First-principles data

Crystal, Symmetry, System, Method, Remark, Result, experiment
Zn2Cu2MgSr, P-3m1, -, AM05, -, formation energy -0.1 eV/atom, -
Sr2SnPbSi, Pm, -, PBEsol+D3, -, formation energy -0.5 eV/atom, -
IrTa8, I4/mmm, -, SevenNet-l3i5 (machine-learned potential), -, volume 18 Å³/atom, -
ZrYB4, P6/mmm, -, PET-OMat-S (machine-learned potential), -, formation energy -0.8 eV/atom, -
K2InBr5, C2, -, PET-MAD-S 1.6 (machine-learned potential), without LO-TO splitting, highest zone-center phonon 216 cm-1, -
Cd2Pb3SeTe4, R-3m, -, PBEsol0, -, volume 30 Å³/atom, -
NbScB2, Amm2, -, PBEsol, without LO-TO splitting, highest zone-center phonon 729 cm-1, -
Y4Zr3TaAs4, C2/m, -, r²SCAN, -, volume 22 Å³/atom, -
L12 ZrAl3, Pm-3m, -, r²SCAN, -, calculated band gap 0.0 eV, "ZrAl3 (tetragonal, I4/mmm): band gap 0 eV (a metal, no gap)"
Pd2LuBaP2, P-3m1, -, HSE06, -, bulk modulus 94 GPa, -
Ta2TiSb, P4_2/mmc, -, PBEsol, -, formation energy -0.2 eV/atom, -
Ag3Pt, Pm-3m, [001] axis strained uniaxially by +2%, r²SCAN, -, calculated band gap 0.0 eV, -
Zn2MgS3, P3m1, -, rSCAN, -, electron effective mass 0.21 m_e, -
CaPbCl2I2, P-1, -, r2SCAN+rVV10, -, bulk modulus 14 GPa, -
Hf2Si3C5, I-4m2, -, PBEsol, -, elastic constant C33 312.7 GPa; elastic constant C44 29.83 GPa; Poisson's ratio (Hill average) 0.362; longitudinal speed of sound in a polycrystal 6.234 km/s; transverse speed of sound in a polycrystal 2.898 km/s; elastic Debye temperature 420.6 K, -
SrAu2O4, I41/a, on the lattice of BaAu2O4, r²SCAN, -, calculated smallest direct gap 1.830 eV, -
VPd2Pt, P4/mmm, -1.6% biaxial strain in the (100) plane, r²SCAN, -, lattice constant c 3.861 Å; density 13.22 g/cm³; mean distance to the nearest neighbour 2.708 Å; shortest distance from V to its first shell of neighbours 2.708 Å; longest distance from V to its first shell of neighbours 2.754 Å; strain normal to the (100) plane 1.796 %, -
ordered Cs0.75Rb0.25O, C2, -, GAM, -, electron effective mass 1.29 m_e, -
ordered CdSe0.625Te0.375, P3m1, -, r²SCAN, -, lattice constant a 4.452 Å; lattice constant c 29.07 Å; density 5.582 g/cm³; mean distance to the nearest neighbour 2.697 Å, -
PbCdLi2O4, I-42m, -, PBEsol+D3(BJ), -, calculated band gap 0.7 eV, -
Y4Sn2N, I4/mmm, -, PBEsol, -, bulk modulus 79 GPa, -
Zn3CdSe4, P-43m, -, PBEsol, -, volume 24 Å³/atom, -
BNbO4, I-4, same cell size and shape as BVO4, PBEsol+DMFT, -, largest lasting moment of a d shell in the paramagnet 0.000 μB; largest instantaneous moment of a d shell 1.400 μB, -
TiAgZn2, Fm-3m, on the lattice of ZrAgZn2, LDA, -, density of states within about 0.2 eV of the Fermi level 0.640 states/eV per atom; mean Fermi velocity 3.276 10⁵ m/s, -
NaNCO, R3m, at 5 GPa, r²SCAN, -, volume 12 Å³/atom, NaNCO (R3m) at ambient pressure: volume 13.93 Å³/atom (diffraction)
Ga3Y6Mg2Si, I4mm, (001) in-plane biaxial strain of -0.8%, SCAN, -, calculated band gap 0.0 eV, -
Al2In3P2As3, Imm2, "[100], [001] shear strain component = +1.5%", PBEsol, -, energy relative to the unstrained cell 0.754 meV/atom; shear stress 0.649 GPa, -
W2Rh3Zn, P4/mmm, -, HSE06, doubtful: it includes the strain energy of another functional's geometry, formation energy -0.3 eV/atom, -
Cu2Na, Fd-3m, -, HSE06, -, bulk modulus 54 GPa, -
MgAg2Al2, C2/m, "+3.6% biaxial strain in the (001) plane, other dimensions held", r²SCAN, doubtful, energy relative to the unstrained cell 28.48 meV/atom, -
AlGa2BN4, P3m1, -, HSE06, -, elastic constant C13 120.0 GPa; elastic constant C33 508.7 GPa; elastic constant C44 104.8 GPa; Poisson's ratio (Hill average) 0.352; Vickers hardness (empirical estimate) 11.20 GPa; longitudinal speed of sound in a polycrystal 8.090 km/s, -
Zr2NbSiC4, P3m1, -, MACE-MPA-0 (machine-learned potential), -, lowest optical phonon at the zone centre (negative if imaginary) 62.32 cm⁻¹, -